La2OSeF2 [R-3m] by GGA-PBEsol -> total (electronic + ionic) dielectric constant 16
AlN [Fm-3m] by AM05 -> total (electronic + ionic) dielectric constant 18 [experimental value: AlN (wurtzite, P63mc): static permittivity 9 (at 1 MHz)]
Rb2SCl6 [Fm-3m], +1% uniaxial strain along [111] by PBEsol+D3(BJ) -> total (electronic + ionic) dielectric constant 8
KInC2O6 [R-3] by GGA-PBEsol -> total (electronic + ionic) dielectric constant 7
ZnSe by GGA-PBEsol (remark: doubtful) -> total (electronic + ionic) dielectric constant 10 [experimental value: static permittivity 9.2 (300 K)]
Rb3ScAl2Sb3H3 [R3] by GGA-PBEsol -> total (electronic + ionic) dielectric constant 11
Rb2LiAgThO4 [Cm] by r2SCAN+D3(BJ) -> total (electronic + ionic) dielectric constant 11
LaInO3 [P6_3/mmc] by r2SCAN+D3(BJ) -> total (electronic + ionic) dielectric constant 19 [experimental value: LaInO3 (orthorhombic perovskite, Pnma): static permittivity 23.7 (single crystal)]
SrPbSn2O6 [R3], +1.6% uniaxial strain along [0001], other dimensions held by r²SCAN -> total (electronic + ionic) dielectric constant 13
CdMgSSe [R3m], +1.5% biaxial strain in the (0001) plane, other dimensions held by GGA-PBEsol (remark: doubtful) -> total (electronic + ionic) dielectric constant 9
2H-CuAlO2 [P6_3/mmc], -3.6% biaxial strain in the (11-20) plane, other dimensions held by r2SCAN+D3(BJ)-ATM -> total (electronic + ionic) dielectric constant 9 [experimental value: unstrained CuAlO2 (R-3m): static permittivity 5.5 (single crystal, along c, polarized infrared reflectance)]
RbKS5 [Cm], on the lattice of RbKSe5 by GGA-PBEsol (remark: doubtful) -> total (electronic + ionic) dielectric constant 11
LiHgBiF6 [P3], +0.5% uniaxial strain along [0001] by GGA-PBEsol -> total (electronic + ionic) dielectric constant 30
Fr2CuAgTiTe4 [C222] by r2SCAN+D3(BJ) -> total (electronic + ionic) dielectric constant 9
Sc4N2O3 [C2/m] by r²SCAN -> total (electronic + ionic) dielectric constant 21
RbTlSe [R3m], on the lattice of RbTlS by r²SCAN -> total (electronic + ionic) dielectric constant 9
orthorhombic Bi2SiO5 [Cmc2_1] by GGA-PBEsol -> total (electronic + ionic) dielectric constant 31 [experimental value: static permittivity 30 (orthorhombic)]
BaSrScSbO6 [F-43m] by GGA-PBEsol -> total (electronic + ionic) dielectric constant 36
LiCd2GaS4 [I-42m] by r2SCAN+D4 -> total (electronic + ionic) dielectric constant 8
Li3Tl2Br5 [C2/m], -0.5% biaxial strain in the (001) plane by r²SCAN -> total (electronic + ionic) dielectric constant 15
monoclinic Ga2S3 [Cc], at 4 GPa by GGA-PBEsol -> total (electronic + ionic) dielectric constant 11 [experimental value: Ga2S3 (γ, F-43m) at ambient pressure: static permittivity 7.5 (298 K, infrared reflectivity)]
Cs2SiS3 [C2/m], -0.75% uniaxial strain along [010] by GGA-PBEsol -> total (electronic + ionic) dielectric constant 8
FrAlS2 [C2/c] by r²SCAN -> total (electronic + ionic) dielectric constant 7
Rb2GeF4Br2 [I4/mmm], +1.5% biaxial strain in the (100) plane by GGA-PBEsol -> total (electronic + ionic) dielectric constant 5